orthorhombic-I ZrO2
functional: r2SCAN
computed band gap Eg: 4.10 eV
expt.: ZrO2 (phase not stated): band gap = 5.8 eV

CaSmAlSiO6 [R3]
functional: HSE06
remark: 4f levels left out
computed band gap Eg: 6.45 eV

BaZnO2 [Cmcm]
functional: HSE06
computed band gap Eg: 3.88 eV

NiMnF8 [Pmmn]
functional: HSE06
computed band gap Eg: 2.95 eV

CoNi2OsRh2IrPt3 [P4mm]
functional: r2SCAN
computed band gap Eg: 0.00 eV

BeHgGe2As4 [I-4]
functional: G0W0 with spin-orbit coupling
computed band gap Eg: 0.79 eV

Pb2Sb3O9Br [P-3], start: r²SCAN
functional: GW (G₀W₀@r2SCAN)
computed band gap Eg: 3.79 eV

Sr3Pt2O7 [Cmc21]
functional: HSE06
computed band gap Eg: 1.86 eV

Ti4Mo5Al23 [P4/mmm]
functional: r2SCAN
computed band gap Eg: 0.00 eV

Cs4La7Th5Ge10Se14 [P3m1]
functional: r2SCAN
computed band gap Eg: 0.00 eV

SmAlO3 [R-3c]
functional: HSE06
remark: 4f levels left out
computed band gap Eg: 6.24 eV

K4SnSe4 [P-43n]
functional: HSE06
computed band gap Eg: 3.13 eV

Sc7ZrV7O29(CO3) [Cm]
functional: HSE06
computed band gap Eg: 3.77 eV

Li3InO3 [R-3]
functional: an optimally tuned hybrid with spin-orbit coupling
computed band gap Eg: 5.91 eV

MgGeO3 [R3c]
functional: HSE06 with spin-orbit coupling
computed band gap Eg: 4.64 eV
expt.: MgGeO3 (Pbca): optical gap = 5.68 eV (polycrystal, 295 K, diffuse reflectance)

Y2Se3 [R-3m]
functional: G0W0 with spin-orbit coupling
computed band gap Eg: 2.97 eV

Mg5ZnO6 [C2/m]
functional: HSE06
computed band gap Eg: 5.55 eV

Sc4InSe6 [Cmcm]
functional: HSE06
computed band gap Eg: 0.00 eV

K2Li2BaNiAs2S2 [Pmma]
functional: r2SCANh
computed band gap Eg: 1.15 eV

K3CuTe2 [R-3c]
functional: HSE06
computed band gap Eg: 2.92 eV

calcium-ferrite-type CaGa2O4
functional: HSE06
computed band gap Eg: 5.10 eV

CaO [P6_3/mmc]
functional: GW (G₀W₀@r2SCAN)
computed band gap Eg: 6.10 eV
expt.: CaO (rocksalt, Fm-3m): band gap = 6.9 eV

LuHfTaO6 [Pna2_1]
functional: HSE06
computed band gap Eg: 6.01 eV

AgIrS2 [P2_1/m], start: r²SCAN
functional: GW (G₀W₀@r2SCAN)
computed band gap Eg: 1.58 eV